{"compound": "NbPtAl", "space_group": "P-62m", "method": "PET-OMAD-S (machine-learned potential)", "remark": "without LO-TO splitting", "top zone-centre optical mode [1/cm]": 315}
{"compound": "BaLaGe2", "space_group": "Cmcm", "method": "r2SCAN", "ΔHf [eV/atom]": -0.81}
{"compound": "Cr₆AlSi", "space_group": "P4/mmm", "method": "r²SCAN-L", "remark": "doubtful", "ΔHf [eV/atom]": -0.10}
{"compound": "ordered CdSe₀.₅Te₀.₅", "space_group": "R3m", "method": "PET-OMat-S (machine-learned potential)", "B0 [GPa]": 39}
{"compound": "Cd₃Be₂Se₄Te", "space_group": "Imm2", "method": "r2SCAN", "ρ_calc [g/cc]": 5.414, "nearest-neighbor distance averaged over all atoms [Å]": 2.412, "a-axis length [Å]": 4.069, "b [Å]": 21.25, "c [Å]": 5.668, "⟨dNN⟩ (Be site, 4-fold coordination) [Å]": 2.314}
{"compound": "Mg₂N₂S", "space_group": "C2/m", "method": "PET-OMat-S (machine-learned potential)", "VRH shear modulus G [GPa]": 54.36, "Hill Young's modulus EH [GPa]": 134.3, "ω_max(Γ) of the simulation cell [1/cm]": 1473, "Hill-averaged Poisson ratio": 0.236, "isotropic aggregate VP [km/s]": 7.681, "polycrystalline transverse sound velocity [km/s]": 4.518}
{"compound": "inverse Heusler Mn₂CoSi", "space_group": "F-43m", "method": "PBEsol+SOC", "remark": "doubtful", "magnetic moment per atom [Bohr magnetons per atom]": 0.75}
{"compound": "La₂MnZnAs₂S₂", "space_group": "P-4m2", "system": "(100) biaxial strain, ε = +1%", "method": "HSEsol", "theoretical energy gap [eV]": 0.79}
{"compound": "Ba₂Si₃O₈", "space_group": "C2/m", "system": "lattice parameters set to Sr₂Si₃O₈ values", "method": "HSE06+BSE", "n_BSE(589 nm)": 1.925, "measured": "unstrained Ba2Si3O8 (orthorhombic): refractive index 1.62 (single crystal, at 589 nm, least principal value)"}
{"compound": "LiZrPd2", "space_group": "P63/mmc", "method": "WC", "theoretical energy gap [eV]": 0.00}
{"compound": "Rb₄CdCo₃F₁₂", "space_group": "P1", "method": "PBE+U", "ΔHf [eV/atom]": -2.66}
{"compound": "Pt2Al3", "space_group": "P63/mmc", "system": "at 3 GPa", "method": "HSE06", "density of states within about 0.2 eV of the Fermi energy [states/eV per atom]": 0.341}
{"compound": "SrCu₂BiF₈", "space_group": "P-1", "method": "TM", "magnetic moment per atom [Bohr magnetons per atom]": 0.08}
{"compound": "C₉H₄ClN₃S₂", "space_group": "P2₁/c", "method": "HSE06+D3", "cell volume per atom [Å3/atom]": 13.2}
{"compound": "BaCuTeO₆", "space_group": "P-31m", "method": "MACE-MPA-0 (machine-learned potential)", "B0 [GPa]": 49}
{"compound": "La2InO2", "space_group": "I4/mmm", "system": "-0.8% biaxial strain in the (001) plane", "method": "r2SCAN", "cell volume per atom [Å3/atom]": 24.3}
{"compound": "PbH3BrClF", "space_group": "Pnma", "system": "at 2 GPa", "method": "HSE06+D3(BJ)", "me* [m0]": 0.90}
{"compound": "TiFe6Ge4Si2", "space_group": "P6/mmm", "system": "+3% uniaxial strain along [1-100], other dimensions held", "method": "PBEsol", "remark": "doubtful", "density of states within about 0.4 eV of the Fermi energy [states/eV per atom]": 0.978, "largest atomic spin magnetic moment [Bohr magnetons]": 1.469, "strain-induced change in total energy [meV/atom]": 10.77, "tension-positive uniaxial stress [GPa]": 8.761}
{"compound": "VMo4S4Se6", "space_group": "P3m1", "method": "r²SCAN+rVV10", "density of states within about 0.4 eV of the Fermi energy [states/eV per atom]": 0.519, "spin polarization around the Fermi energy [%]": 20.10, "largest atomic spin magnetic moment [Bohr magnetons]": 1.249}
{"compound": "CsVAs₂O₇", "space_group": "C2", "system": "(010) biaxial strain, ε∥ = +4.5%, ε⊥ = 0", "method": "CAM-B3LYP", "largest atomic spin magnetic moment [Bohr magnetons]": 1.868}
{"compound": "Bi₃GaS₃Te₃", "space_group": "Pm", "system": "(001) biaxial strain, ε = -1.2%", "method": "rev-vdW-DF2", "theoretical energy gap [eV]": 0.42}
{"compound": "VRe₈", "space_group": "I4/mmm", "method": "mBEEF", "remark": "doubtful: it includes the strain energy of another functional's geometry", "ΔHf [eV/atom]": 0.15}
{"compound": "ordered Sn₀.₁Ge₀.₃Si₀.₆", "space_group": "I-4m2", "method": "MS1", "cell volume per atom [Å3/atom]": 22.2}
{"compound": "Ni5Pt3", "space_group": "I-4m2", "method": "r2SCAN", "density of states within about 0.2 eV of the Fermi energy [states/eV per atom]": 1.154, "spin polarization around the Fermi energy [%]": -81.64, "largest atomic spin magnetic moment [Bohr magnetons]": 0.895}
{"compound": "C₂₀H₁₄N₄", "space_group": "P-1", "system": "at a pressure of 3 GPa", "method": "rVV10", "cell volume per atom [Å3/atom]": 8.4, "measured": "C20H14N4 (P-1) at ambient pressure: volume 10.10 Å³/atom (150 K, diffraction)"}
{"compound": "C₁₆H₂₈CuN₂O₂", "space_group": "C2/c", "system": "(100) biaxial strain, ε = -1.5%", "method": "r²SCAN+D4", "cell volume per atom [Å3/atom]": 8.6, "measured": "unstrained C16H28CuN2O2 (C2/c): volume 9.14 Å³/atom (173 K, diffraction)"}
{"compound": "La₂Si₂O₇", "space_group": "C2/m", "method": "PBEsol", "ΔHf [eV/atom]": -3.23}
{"compound": "PbHfS₃", "space_group": "R3c", "system": "(0001) biaxial strain, ε∥ = -2.4%, ε⊥ = 0", "method": "B1WC", "theoretical minimum direct band gap [eV]": 2.076}
{"compound": "MnSe", "space_group": "R-3m", "method": "LDA", "largest atomic spin magnetic moment [Bohr magnetons]": 4.373}
{"compound": "MnZn₇", "space_group": "R-3m", "method": "LDA", "magnetic moment per atom [Bohr magnetons per atom]": 0.00}
{"compound": "CuC2N3", "space_group": "Pnma", "system": "+1% biaxial strain in the (001) plane", "method": "PBEsol", "cell volume per atom [Å3/atom]": 14.1}
{"compound": "Y₂AgCd", "space_group": "P4/mmm", "method": "MS2", "density of states within about 0.2 eV of the Fermi energy [states/eV per atom]": 0.797, "avg. Fermi velocity vF [10⁵ m/s]": 3.569}